Computed values

Y2Co6Al3B [P-6m2], -2% uniaxial strain along [0001]
functional: r2SCAN
remark: doubtful
atomic volume: 14 Å^3/atom

BaSBr [C2/m]
functional: WC
theoretical energy band gap: 1.9 eV

CsUO3Br [P2_1/m], +1% uniaxial strain along [010]
functional: DD-r2SCANH
theoretical lowest direct band-gap energy E_dir: 4.954 eV

BaCo6As2 [P4/mmm], +0.8% biaxial strain in the (001) plane
functional: r2SCAN
DOS within ~0.2 eV of EF: 0.770 states/eV per atom
degree of spin polarisation around EF: -54.25 %
maximum local spin moment: 2.036 Bohr magnetons

Cu2ZnZrSe4 [Ama2]
functional: PET-OMat-S (machine-learned potential)
atomic volume: 22 Å^3/atom

MgMnMo2O8 [P2], +1% biaxial strain in the (010) plane, other dimensions held
functional: r2SCAN
harmonic average of the effective mass of holes over crystal directions: 1.560 mₑ
maximum local spin moment: 4.389 Bohr magnetons
E_strained − E_unstrained: 2.076 meV/atom
⟨σ∥⟩ (tension positive): 3.310 GPa

CrMnCo4Al2 [P4/mmm]
functional: PBEsol
min. optical phonon freq. at Γ (imag. as negative): 150.3 cm^-1

Ag2FeCuP2O8 [P-4], +3% uniaxial strain along [001], other dimensions held
functional: SevenNet-0 (machine-learned potential)
remark: doubtful: it relaxed to a cell whose proportions differ from the given one's by over 8%
E_strained − E_unstrained: 1.434 meV/atom
σ (uniaxial, tension positive): 1.044 GPa

Zr3SSe3Te2 [P3m1], +2.4% biaxial strain in the (0001) plane
functional: vdW-DF-cx
theoretical energy band gap: 0.0 eV

PuPt2Si2 [P4/nmm]
functional: r2SCAN
remark: not the ground state
net magnetization: 1.1 μB/atom

NiAl2Cu3 [Pmmm]
functional: PBEsol
E_form: -0.3 eV per atom

CaBi2TiO6 [R3], at 8 GPa
functional: PBEsol
atomic volume: 13 Å^3/atom

ScRh4In3 [R-3m]
functional: MACE-MPA-0 (machine-learned potential)
bulk modulus B0: 142 GPa

Ni8Zn [I4/mmm], -1% uniaxial strain along [110]
functional: PBEsol
mean lateral strain ε_lat: 0.387 %

YbRuSe3 [Pnma]
functional: PBEsol
atomic volume: 20 Å^3/atom

ScOF [Pmmn]
functional: rev-vdW-DF2
remark: doubtful
average electron effective mass: 1.83 mₑ

KInCl3 [R3]
functional: evGW0@r2SCAN
theoretical lowest direct band-gap energy E_dir: 5.300 eV

rhombohedral LaCuO3, -1% biaxial strain in the (0001) plane
functional: MACE-MPA-0 (machine-learned potential)
atomic volume: 12 Å^3/atom
experiment: unstrained LaCuO3 (R-3c): volume = 11.54 Å³/atom (diffraction)

TlSe-type InTe, -2.4% biaxial strain in the (100) plane, other dimensions held
functional: r2SCAN+SOC
E_strained − E_unstrained: 7.713 meV/atom
⟨σ∥⟩ (tension positive): -1.633 GPa

epsilon-FeSi [P213]
functional: HSE06
theoretical energy band gap: 1.5 eV
experiment: band gap = 0.06 eV (B20, approximate value)

Sc2IrCo [P4/mmm], P4/mmm order with 33% unlike pairs
functional: r2SCAN
theoretical energy band gap: 0.0 eV

CsRb3Cu2Sn2 [Pm], +1% biaxial strain in the (010) plane
functional: HSE06
DOS within ~0.2 eV of EF: 0.493 states/eV per atom

Ge3SiC [Cm]
functional: SevenNet-l3i5 (machine-learned potential)
atomic volume: 18 Å^3/atom

TiTaIrCo5 [Pmm2]
functional: r2SCAN
E_form: -0.2 eV per atom

CoAl2SeO8 [Cmmm]
functional: PBEsol
theoretical energy band gap: 0.0 eV

Al2Ge2O7 [C2/c]
functional: HSE06
theoretical lowest direct band-gap energy E_dir: 5.620 eV

Ba2FeCu3Ga10 [Cm], at 5 GPa
functional: PET-OMAD-S (machine-learned potential)
atomic volume: 17 Å^3/atom

Ca2Zn4S5Te [P3]
functional: r2SCAN
atomic volume: 24 Å^3/atom

PbCdSn2TeSe3 [C2]
functional: HSE06
remark: doubtful: it includes the strain energy of another functional's geometry
E_form: -0.4 eV per atom

Mn6Te5S [R3], -0.8% uniaxial strain along [11-20]
functional: r2SCAN
atomic volume: 23 Å^3/atom

AlGaIn6N6As2 [Cm]
functional: SG4
DOS within ~0.4 eV of EF: 0.094 states/eV per atom

NbRuMo6 [P4/mmm]
functional: rSCAN
DOS within ~0.2 eV of EF: 0.847 states/eV per atom